Computed values

KYCu10 [#191]
functional: PET-OMAD-S (machine-learned potential)
C44: 45.21 GPa

NbBPb2 [#160]
functional: PET-OMat-S (machine-learned potential)
remark: doubtful: it relaxed to a cell whose proportions differ from the given one's by over 8%
C44: 0.33 GPa
polycrystalline Poisson's ratio ν (Hill average): 0.291

Bi2SeTe2 [#160]
functional: MACE-MPA-0+D3(BJ) (machine-learned potential)
C44: 20.86 GPa
polycrystalline Poisson's ratio ν (Hill average): 0.292

ZrCrN2 [#123]
functional: PET-OMat-S (machine-learned potential)
C44: 101.2 GPa
polycrystalline Poisson's ratio ν (Hill average): 0.242
speed of sound (longitudinal, polycrystalline): 7.526 km s⁻¹
transverse sound velocity vt of the polycrystalline aggregate: 4.391 km s⁻¹
ΘD (elastic): 653.8 K

Ge3Si3N8 [R-3m]
functional: PET-MAD-S 1.6 (machine-learned potential)
C44: 189.4 GPa
polycrystalline Poisson's ratio ν (Hill average): 0.193
hardness (Vickers, empirical estimate): 32.59 GPa
speed of sound (longitudinal, polycrystalline): 10.21 km s⁻¹
transverse sound velocity vt of the polycrystalline aggregate: 6.299 km s⁻¹
ΘD (elastic): 993.4 K

wurtzite InAs [P63mc]
functional: PBE+D3(BJ)
remark: doubtful
C44: 19.67 GPa
polycrystalline Poisson's ratio ν (Hill average): 0.311
hardness (Vickers, empirical estimate): 3.501 GPa
speed of sound (longitudinal, polycrystalline): 3.934 km s⁻¹
transverse sound velocity vt of the polycrystalline aggregate: 2.059 km s⁻¹
ΘD (elastic): 223.7 K
experimental value: InAs (F-43m): Poisson's ratio 0.3, longitudinal speed of sound 4.2 km/s, transverse speed of sound 2.35 km/s; InAs (sphalerite, F-43m): microindentation hardness 330 kgf/mm², Debye temperature 249 K (0 K)

CoCu [#166]
functional: EAM (force field)
C44: 51.50 GPa
polycrystalline Poisson's ratio ν (Hill average): 0.310
speed of sound (longitudinal, polycrystalline): 4.995 km s⁻¹
transverse sound velocity vt of the polycrystalline aggregate: 2.621 km s⁻¹
ΘD (elastic): 387.3 K

aluminium
functional: r²SCAN+D3(BJ)
C44: 53.88 GPa
experimental value: C44 28 GPa (fcc, single crystal, 300 K, literature measurements)

IrCo2Ag [#123]
functional: PET-OMat-S (machine-learned potential)
C44: 96.46 GPa
polycrystalline Poisson's ratio ν (Hill average): 0.327
speed of sound (longitudinal, polycrystalline): 4.583 km s⁻¹
transverse sound velocity vt of the polycrystalline aggregate: 2.325 km s⁻¹
ΘD (elastic): 324.7 K

HgZnSSe [#160]
functional: GGA-PBEsol
C44: 18.74 GPa
polycrystalline Poisson's ratio ν (Hill average): 0.349
speed of sound (longitudinal, polycrystalline): 3.628 km s⁻¹
transverse sound velocity vt of the polycrystalline aggregate: 1.748 km s⁻¹
ΘD (elastic): 203.4 K

Mg3Pt3As4 [#215]
functional: PET-OMat-S (machine-learned potential)
C44: 12.05 GPa

rock salt zirconium(III) nitride [#225]
functional: GGA-PBE
C44: 119.4 GPa
directionally averaged bare plasma frequency: 8.706 eV
mean ρ0 × λ over crystal directions: 6.701 10⁻¹⁶ Ω m²
polycrystalline Poisson's ratio ν (Hill average): 0.249
speed of sound (longitudinal, polycrystalline): 7.918 km s⁻¹
transverse sound velocity vt of the polycrystalline aggregate: 4.577 km s⁻¹
experimental value: C44 138 GPa (rock salt), Poisson's ratio 0.25; ZrN (Fm-3m): plasma energy 8.08 eV (film, Drude-Lorentz fit to a published dielectric function)

B2 AgMg [Pm-3m]
functional: GGA-PBE
C44: 48.91 GPa
polycrystalline Poisson's ratio ν (Hill average): 0.305
speed of sound (longitudinal, polycrystalline): 4.158 km s⁻¹
transverse sound velocity vt of the polycrystalline aggregate: 2.201 km s⁻¹
ΘD (elastic): 276.9 K
experimental value: C44 47.5 GPa (at 300 K, by ultrasonic pulse-echo, on a single crystal)

rock salt niobium(III) nitride
functional: LDA
remark: doubtful: the cell's symmetry or starting geometry may have kept it from a lower structure
C44: 86.01 GPa
experimental value: C44 117 GPa (295 K, neutron scattering)

Ba2SbNbO6 [P4/mmm]
functional: MACE-MPA-0 (machine-learned potential)
C44: 44.00 GPa

zinc silicon nitride [#156]
functional: MACE-MPA-0 (machine-learned potential)
C44: 63.24 GPa
polycrystalline Poisson's ratio ν (Hill average): 0.276
speed of sound (longitudinal, polycrystalline): 7.784 km s⁻¹
transverse sound velocity vt of the polycrystalline aggregate: 4.331 km s⁻¹
ΘD (elastic): 648.5 K

ordered Ta0.6Nb0.4Ru [#123]
functional: PET-MAD-S 1.6 (machine-learned potential)
remark: doubtful: it relaxed to a cell whose proportions differ from the given one's by over 8%
C44: 65.20 GPa
polycrystalline Poisson's ratio ν (Hill average): 0.418
speed of sound (longitudinal, polycrystalline): 4.380 km s⁻¹
transverse sound velocity vt of the polycrystalline aggregate: 1.643 km s⁻¹
ΘD (elastic): 221.4 K

In2GaP2Sb [#156]
functional: LDA
C44: 29.31 GPa
polycrystalline Poisson's ratio ν (Hill average): 0.278
hardness (Vickers, empirical estimate): 5.109 GPa
speed of sound (longitudinal, polycrystalline): 4.612 km s⁻¹
transverse sound velocity vt of the polycrystalline aggregate: 2.556 km s⁻¹
ΘD (elastic): 286.8 K

Te2MoO9 [#164]
functional: MACE-MPA-0 (machine-learned potential)
C44: 160.3 GPa
polycrystalline Poisson's ratio ν (Hill average): 0.235
speed of sound (longitudinal, polycrystalline): 7.792 km s⁻¹
transverse sound velocity vt of the polycrystalline aggregate: 4.588 km s⁻¹
ΘD (elastic): 627.5 K

Fe3AlH [#221]
functional: GGA-PBEsol
C44: 103.6 GPa
maximum local spin moment: 1.876 μ_B

Cs2K3CuO2Te [#115]
functional: MACE-MPA-0 (machine-learned potential)
C44: 6.46 GPa
polycrystalline Poisson's ratio ν (Hill average): 0.312
speed of sound (longitudinal, polycrystalline): 3.100 km s⁻¹
transverse sound velocity vt of the polycrystalline aggregate: 1.621 km s⁻¹
ΘD (elastic): 166.8 K

Cu3Au-type Pt3Sn
functional: GGA-PBE
C44: 66.32 GPa
polycrystalline Poisson's ratio ν (Hill average): 0.362
speed of sound (longitudinal, polycrystalline): 3.984 km s⁻¹
transverse sound velocity vt of the polycrystalline aggregate: 1.850 km s⁻¹
ΘD (elastic): 241.4 K

YSc2InN4 [R3m]
functional: PET-MAD-S 1.6+D3(BJ) (machine-learned potential)
C44: 108.8 GPa

ScNbO2 [#166]
functional: MACE-MPA-0 (machine-learned potential)
C44: 112.7 GPa
polycrystalline Poisson's ratio ν (Hill average): 0.341
speed of sound (longitudinal, polycrystalline): 7.989 km s⁻¹
transverse sound velocity vt of the polycrystalline aggregate: 3.921 km s⁻¹
ΘD (elastic): 584.0 K

NaBiZr2O6 [P4/mmm]
functional: SevenNet-0+D3(BJ) (machine-learned potential)
C44: 34.51 GPa
polycrystalline Poisson's ratio ν (Hill average): 0.344
speed of sound (longitudinal, polycrystalline): 6.334 km s⁻¹
transverse sound velocity vt of the polycrystalline aggregate: 3.092 km s⁻¹
ΘD (elastic): 427.9 K

anti-Ruddlesden-Popper Sr4Sb2O [#139]
functional: SevenNet-l3i5 (machine-learned potential)
C44: 15.89 GPa
polycrystalline Poisson's ratio ν (Hill average): 0.289
speed of sound (longitudinal, polycrystalline): 3.656 km s⁻¹
transverse sound velocity vt of the polycrystalline aggregate: 1.990 km s⁻¹
ΘD (elastic): 210.1 K

hafnium oxysulfide [#198]
functional: GGA-PBEsol
C44: 63.85 GPa
polycrystalline Poisson's ratio ν (Hill average): 0.323
speed of sound (longitudinal, polycrystalline): 5.296 km s⁻¹
transverse sound velocity vt of the polycrystalline aggregate: 2.706 km s⁻¹
ΘD (elastic): 367.0 K

Hg2ZnSTe2 [#156]
functional: r²SCAN+D3(BJ)
C44: 13.48 GPa
polycrystalline Poisson's ratio ν (Hill average): 0.381
speed of sound (longitudinal, polycrystalline): 3.002 km s⁻¹
transverse sound velocity vt of the polycrystalline aggregate: 1.317 km s⁻¹
ΘD (elastic): 143.4 K

Cd6SSe5 [#156]
functional: Stillinger-Weber (force field)
C44: 30.30 GPa
polycrystalline Poisson's ratio ν (Hill average): 0.251
speed of sound (longitudinal, polycrystalline): 4.190 km s⁻¹
transverse sound velocity vt of the polycrystalline aggregate: 2.417 km s⁻¹
ΘD (elastic): 265.6 K

rock salt mercury(II) selenide [#225]
functional: LDA
C44: 21.55 GPa
polycrystalline Poisson's ratio ν (Hill average): 0.359
speed of sound (longitudinal, polycrystalline): 3.309 km s⁻¹
transverse sound velocity vt of the polycrystalline aggregate: 1.552 km s⁻¹
ΘD (elastic): 185.2 K
experimental value: HgSe (F-43m): Poisson's ratio 0.361 (isotropic average of measured elastic constants), Debye temperature 151 K

Cs2CuSbBr6 [#123]
functional: PET-OMAD-S (machine-learned potential)
C44: 9.97 GPa

YAlN2 [#123]
functional: PET-MAD-S 1.6 (machine-learned potential)
C44: 146.3 GPa